Computed values

| Crystal | Symmetry | System | Theory | Remark | Result | expt. |
|---|---|---|---|---|---|---|
| Y3O | P6322 | - | optPBE-vdW | - | energy of formation -1.5 eV/atom | - |
| ordered GeSe0.5Te0.5 | - | 2D sheet, +1.5% uniaxial strain along the shortest lattice vector | evGW0@r2SCAN | - | calculated band gap 1.0 eV | - |
| monoclinic ordered Ti0.75Zr0.25S0.75Se1.25 | Cm | - | r2SCAN+D3(BJ) | - | density of states within about 0.4 eV of the Fermi level 0.234 states/eV per atom | - |
| rhombohedral CrCl3 | R-3 | - | rev-vdW-DF2 | - | volume 22 Å³/atom | CrCl3 (P3212): volume 22.60 Å³/atom (diffraction) |
| MgFePd6 | I4mm | - | DFT-PBEsol | - | energy of formation -0.3 eV/atom | - |
| Fe2Ni9Sn | P4/mmm | - | DFT-PBEsol | - | calculated band gap 0.0 eV | - |
| monoclinic GeH3F | P21/c | - | rVV10 | - | energy of formation -0.6 eV/atom | - |
| Sc5Sb4S | I4/mmm | - | DFT (r2SCAN) | - | lattice constant a 4.087 Å; lattice constant c 28.70 Å; density 5.153 g/cm³; mean distance to the nearest neighbour 2.791 Å | - |
| KRhF6 | R-3 | - | TM | - | density of states within about 0.2 eV of the Fermi level 0.581 states/eV per atom; spin polarisation near the Fermi level -99.95 %; largest spin moment on one atom 1.174 μB | - |
| hexagonal Bi2Si3O9 | P63/m | under an applied pressure of 2 GPa | DFT (r2SCAN) | - | lattice constant a 6.783 Å; lattice constant c 9.387 Å; density 5.738 g/cm³; mean distance to the nearest neighbour 1.691 Å; shortest distance from O to its first shell of neighbours 1.609 Å; longest distance from O to its first shell of neighbours 1.647 Å | - |
| orthorhombic PbCdSn2TeSe3 | Pmmm | - | hybrid DFT (HSE06) | - | calculated band gap 0.0 eV | - |
| triclinic C6H5ClN2 | P-1 | - | HISS | doubtful | mean electron mass 5.44 m_e | - |
| triclinic C4H6N2O4 | P-1 | under an applied pressure of 2 GPa | PBE0 | - | calculated smallest direct gap 5.502 eV | - |
| MnNi3Co | I4mm | - | DFT (r2SCAN) | doubtful: the cells may be in different spin or electronic states, so their differences needn't come from the stated change | density 8.447 g/cm³ | - |
| monoclinic MoCo2PtSi5 (molybdenum cobalt platinum silicide) | Cm | - | DFT (LDA) | - | density of states within about 0.2 eV of the Fermi level 0.163 states/eV per atom | - |
| cubic intermetallic TiFeNiAl | F-43m | - | WC | - | volume 12 Å³/atom | - |
| monoclinic In2Cu3SnSb3 (indium copper tin antimonide) | Cm | -1.5% uniaxial strain parallel to [010] | DFT (r2SCAN) | doubtful: the reference from which the result counts may be unsound | shortest distance from Cu to its first shell of neighbours 2.720 Å; mean transverse strain 0.778 % | - |
| monoclinic Ta2NbVC3 (tantalum niobium vanadium carbide) | Cm | - | PET-OMat-S (machine-learned potential) | without LO-TO splitting | top optical phonon 724 cm-1 | - |
| rhombohedral ordered Cd0.6Hg0.4S0.2Se0.8 | R3m | - | DFT-PBEsol | - | energy of formation -0.4 eV/atom | - |
| tetragonal intermetallic FeIrPdMn | I-4m2 | - | PET-OMat-S (machine-learned potential) | - | energy of formation 0.0 eV/atom | - |
| monoclinic Ni5Ge (nickel germanide) | C2/m | constrained to the Pd5Ge lattice | DFT (r2SCAN) | - | mean distance to the nearest neighbour 2.463 Å; mean distance from the Ni site to its first shell of neighbours 2.786 Å | - |
| monoclinic V5NiGe4 (vanadium nickel germanide) | Pm | - | BEEF-vdW | - | density of states within about 0.2 eV of the Fermi level 0.752 states/eV per atom | - |
| monoclinic CaCr2S4 (calcium chromium sulfide) | P2/m | spin-parallel state | SOGGA11-X | - | calculated band gap 3.6 eV | - |
| orthorhombic VWB4 (vanadium tungsten boride) | Pmmm | +2% uniaxial strain parallel to [100] | hybrid DFT (HSE06) | - | volume 8 Å³/atom | - |